Simulation summary

Calculations on AgCu2Sn in I-4m2 with PET-OMat-S (machine-learned potential) yield a formation enthalpy of 0.07 eV/atom.
With r²SCAN+rVV10, we obtain for Co4AlSi3 in Im-3m a formation enthalpy of -0.48 eV/atom.
With PET-OMat-S (machine-learned potential), we obtain for AuPd2Sn in P3m1 a formation enthalpy of -0.03 eV/atom.
Calculations on Sc4Sb3As in Pm-3m with PBEsol yield a formation enthalpy of -1.04 eV/atom.
Calculations on ZrV3Ru4 in P4/mmm with PBEsol yield a formation enthalpy of -0.25 eV/atom.
With PET-OMat-S (machine-learned potential), we obtain for ZrTiAl6 in P-6m2 a formation enthalpy of -0.36 eV/atom.
With r2SCAN, we obtain for HfRh in Cmcm a formation enthalpy of -0.90 eV/atom. In experiments on HfRh (Pm-3m), the formation enthalpy is -192 kJ/mol (give or take 0.023).
Calculations on TaHfV2N4 in Pmm2 with MACE-MPA-0 (machine-learned potential) yield a formation enthalpy of -1.06 eV/atom.